{"compound": "MoP", "space_group": "P-6m2", "system": "biaxially strained by +3% in the (11-20) plane, cell otherwise fixed", "method": "PET-OMat-S (machine-learned potential)", "energy relative to the unstrained cell [meV/atom]": 42.42, "mean in-plane stress, positive in tension [GPa]": 14.54}
{"compound": "Ga2CrN3", "space_group": "C2/m", "method": "PET-OMat-S (machine-learned potential)", "energy of formation [eV/atom]": -0.13}
{"compound": "MgCdTe2", "space_group": "Pmn21", "method": "r2SCAN", "remark": "without LO-TO splitting", "top optical phonon [cm-1]": 256}
{"compound": "NbCuZn", "space_group": "Cmcm", "method": "PBEsol", "density [g/cm³]": 8.642, "mean distance to the nearest neighbour [Å]": 2.509, "lattice constant a [Å]": 3.849, "lattice constant b [Å]": 8.649, "lattice constant c [Å]": 5.121, "mean distance from the Cu site to its 9 nearest neighbours [Å]": 2.563}
{"compound": "ScZrAl", "space_group": "P4/nmm", "method": "HSE06", "bulk modulus [GPa]": 85}
{"compound": "TaRe2S5Se", "space_group": "P3m1", "method": "LDA", "net moment [μB/atom]": 0.00}
{"compound": "NbTa2Mo3", "space_group": "Cmm2", "method": "r2SCAN", "density [g/cm³]": 12.28, "mean distance to the nearest neighbour [Å]": 2.734, "lattice constant a [Å]": 3.201, "lattice constant b [Å]": 4.601, "lattice constant c [Å]": 13.64, "mean distance from the Nb site to its 14 nearest neighbours [Å]": 3.005}
{"compound": "Y3SbSe2", "space_group": "Immm", "method": "PBEsol", "lowest optical phonon at the zone centre (negative if imaginary) [cm⁻¹]": 64.63}
{"compound": "MgCuN", "space_group": "P42/mmc", "method": "PBEsol", "volume [Å³/atom]": 12.2}
{"compound": "CaLaRhCo", "space_group": "Amm2", "method": "PBEsol", "lowest optical phonon at the zone centre (negative if imaginary) [cm⁻¹]": 63.10}
{"compound": "B2 VRu", "space_group": "Pm-3m", "system": "+3% uniaxial strain along [111]", "method": "r2SCAN", "lattice constant a [Å]": 2.998, "density [g/cm³]": 9.382, "mean distance to the nearest neighbour [Å]": 2.573, "shortest distance from Ru to its first shell of neighbours [Å]": 2.573, "longest distance from Ru to its first shell of neighbours [Å]": 2.664, "mean transverse strain [%]": -0.960, "measured": "unstrained VRu (Pm-3m): a = 3 Å (diffraction)"}
{"compound": "RaSrSTe", "space_group": "R3m", "method": "PET-MAD-S 1.6 (machine-learned potential)", "volume [Å³/atom]": 36.5}
{"compound": "AgIn3As2Te2", "space_group": "P-4m2", "method": "PBEsol", "shear modulus (Hill average) [GPa]": 18.42, "Young's modulus (Hill average) [GPa]": 49.19, "elastic constant C11 [GPa]": 77.78, "elastic constant C12 [GPa]": 29.43, "elastic constant C13 [GPa]": 41.62, "elastic constant C33 [GPa]": 67.03}
{"compound": "Hg3PbS3Te", "space_group": "Pmn21", "method": "PBEsol", "volume [Å³/atom]": 27.0}
{"compound": "LiMgP", "space_group": "P63mc", "method": "PET-OMat-S (machine-learned potential)", "bulk modulus [GPa]": 47}
{"compound": "Al3NP2", "space_group": "C222", "method": "PET-OMAD-S+D3(BJ) (machine-learned potential)", "shear modulus (Hill average) [GPa]": 50.55, "Young's modulus (Hill average) [GPa]": 132.1, "Poisson's ratio (Hill average)": 0.307, "Vickers hardness (empirical estimate) [GPa]": 7.634, "longitudinal speed of sound in a polycrystal [km/s]": 8.195, "transverse speed of sound in a polycrystal [km/s]": 4.326}